crystal & space group & system & theory & remark & result & measured \\
\hline
ordered NiSi$_{0.75}$Ge$_{0.25}$ & Pm & - & PBE & - & DOS within ~0.2 eV of E$_F$ 0.299 states/eV per atom & - \\
VGe$_2$Bi & R3m & - & LDA & - & DOS within ~0.2 eV of E$_F$ 0.802 states/eV per atom; ⟨v$_F$⟩ 2.381 10⁵ m/s; spin polarization near the Fermi level 16.75 %; largest local magnetic moment (spin contribution) 1.013 μ_B & - \\
ZrMoPtSe$_6$ & R3 & - & PW91 & - & DOS within ~0.2 eV of E$_F$ 0.429 states/eV per atom; spin polarization near the Fermi level 85.38 %; largest local magnetic moment (spin contribution) 1.478 μ_B & - \\
Al$_4$Se$_3$ & R$\bar{3}$m & - & LDA (VWN) & - & DOS within ~0.2 eV of E$_F$ 0.369 states/eV per atom & - \\
RuCoSi$_2$ & P2$_1$ & under biaxial strain of -3% in the (001) plane & r2SCAN & - & DOS within ~0.2 eV of E$_F$ 0.660 states/eV per atom & - \\
Pd$_3$NiGeSi$_3$ & Pm & - & optB88-vdW & - & DOS within ~0.2 eV of E$_F$ 0.292 states/eV per atom & - \\
TaPtS$_3$Se & - & isolated sheet, in-plane strain: -1%, biaxial & r2SCAN & - & DOS within ~0.2 eV of E$_F$ 0.592 states/eV per atom & - \\
MoP & P$\bar{6}$m2 & under biaxial strain of +1% in the (0001) plane & PBE & - & DOS within ~0.2 eV of E$_F$ 0.443 states/eV per atom; ⟨v$_F$⟩ 5.609 10⁵ m/s; E(ε) − E(0) 3.166 meV atom⁻¹; half-trace of the in-plane stress tensor (compression negative) 3.558 GPa & - \\
YBi2Pb & P4/mmm & - & BLYP & doubtful: it relaxed to a cell whose proportions differ from the given one's by over 8% & DOS within ~0.2 eV of E$_F$ 0.633 states/eV per atom; ⟨v$_F$⟩ 5.963 10⁵ m/s & - \\
ilmenite-type AgBiO$_3$ & - & constrained to the NaBiO$_3$ lattice & PBE & doubtful & DOS within ~0.2 eV of E$_F$ 0.202 states/eV per atom & - \\
CsCl-type LaHg & Pm-3m & - & RPBE & - & DOS within ~0.2 eV of E$_F$ 1.405 states/eV per atom; ⟨v$_F$⟩ 3.277 10⁵ m/s & - \\
L12 Fe$_3$Ge & - & - & PW91 & - & DOS within ~0.2 eV of E$_F$ 0.717 states/eV per atom; ⟨v$_F$⟩ 2.440 10⁵ m/s; spin polarization near the Fermi level -61.23 %; largest local magnetic moment (spin contribution) 2.123 μ_B & ordered moment 2.2 μB (for Fe, magnetization and Mossbauer spectroscopy) \\
Sc3LaB & Pm-3m & - & PBE & - & DOS within ~0.2 eV of E$_F$ 1.386 states/eV per atom & - \\
SrAg$_2$Hg & Cmcm & +3.6% uniaxial deformation along [001] & LDA & - & DOS within ~0.2 eV of E$_F$ 0.408 states/eV per atom & - \\
Ga$_2$NP & P3m1 & under biaxial strain of -3% in the (0001) plane & PBE+D4 & - & DOS within ~0.2 eV of E$_F$ 0.093 states/eV per atom; E(ε) − E(0) 21.42 meV atom⁻¹; half-trace of the in-plane stress tensor (compression negative) -7.637 GPa & - \\
NiAs-type NiTe & - & under biaxial strain of -0.5% in the (0001) plane & PW91 & - & DOS within ~0.2 eV of E$_F$ 0.588 states/eV per atom; ⟨v$_F$⟩ 4.961 10⁵ m/s; E(ε) − E(0) 0.369 meV atom⁻¹; half-trace of the in-plane stress tensor (compression negative) -0.763 GPa & - \\
ordered Hf$_{0.5}$Ti$_{0.5}$N & P4/mmm & under biaxial strain of +2% in the (001) plane & LAK & - & DOS within ~0.2 eV of E$_F$ 0.431 states/eV per atom; ⟨v$_F$⟩ 7.108 10⁵ m/s; half-trace of the in-plane stress tensor (compression negative) 10.78 GPa & - \\
HfTiSi4 & Amm2 & -1.2% uniaxial strain along [100] & LDA & - & DOS within ~0.2 eV of E$_F$ 0.233 states/eV per atom & - \\
VTa$_2$NbN$_4$ & P3m1 & - & SCAN & - & DOS within ~0.2 eV of E$_F$ 0.318 states/eV per atom & - \\
rutile WO2 & P42/mnm & - & RPBE & doubtful & DOS within ~0.2 eV of E$_F$ 0.298 states/eV per atom & - \\
Ge$_4$C & I$\bar{4}$m2 & - & PBEsol & - & DOS within ~0.2 eV of E$_F$ 0.082 states/eV per atom & - \\
In & Im-3m & - & PBE & - & DOS within ~0.2 eV of E$_F$ 0.472 states/eV per atom; ⟨v$_F$⟩ 14.64 10⁵ m/s; elastic stiffness coefficient c$_{11}$ 35.45 GPa; elastic stiffness coefficient c$_{12}$ 36.75 GPa; elastic stiffness coefficient c$_{44}$ 9.87 GPa & - \\
ordered TiSi$_{0.5}$Ge$_{0.5}$ & Pmmm & -3% axial strain along [001] at fixed cross-section & LDA & - & DOS within ~0.2 eV of E$_F$ 0.553 states/eV per atom; E(ε) − E(0) 5.930 meV atom⁻¹; uniaxial stress (+ tensile, − compressive) -4.333 GPa & - \\
Ti3Co3SnSi2 & P-62m & on the lattice of Ti3Co3GeSi2 & r2SCAN & - & DOS within ~0.2 eV of E$_F$ 0.699 states/eV per atom & - \\
B2 RuAl & - & - & MS2 & - & DOS within ~0.2 eV of E$_F$ 0.800 states/eV per atom; ⟨v$_F$⟩ 5.522 10⁵ m/s & - \\
HgPBr & Cm & - & PBE+D3(BJ) & - & DOS within ~0.2 eV of E$_F$ 0.117 states/eV per atom & - \\
Sn2GePb & P3m1 & - & rSCAN & - & DOS within ~0.2 eV of E$_F$ 0.157 states/eV per atom; ⟨v$_F$⟩ 4.211 10⁵ m/s & - \\
ScInSe2Te & - & sheet, on the lattice of ScAsSe2Te & PBE & - & DOS within ~0.2 eV of E$_F$ 0.168 states/eV per atom & - \\
TiTaSi$_2$ & P$\bar{6}$m2 & - & LDA & - & DOS within ~0.2 eV of E$_F$ 0.409 states/eV per atom; ⟨v$_F$⟩ 6.646 10⁵ m/s & - \\
LaSn$_3$ & Pm$\bar{3}$m & constrained to the LaPb$_3$ lattice & rSCAN & - & DOS within ~0.2 eV of E$_F$ 0.631 states/eV per atom & - \\
EuTiO3 & I4/mcm & +2.4% biaxial strain in the (001) plane, other dimensions held & LDA & doubtful & DOS within ~0.2 eV of E$_F$ 0.817 states/eV per atom; spin polarization near the Fermi level 71.77 % & - \\
AgScV2O6 & P4/mmm & - & PBE & - & DOS within ~0.2 eV of E$_F$ 0.336 states/eV per atom; spin polarization near the Fermi level 75.77 % & - \\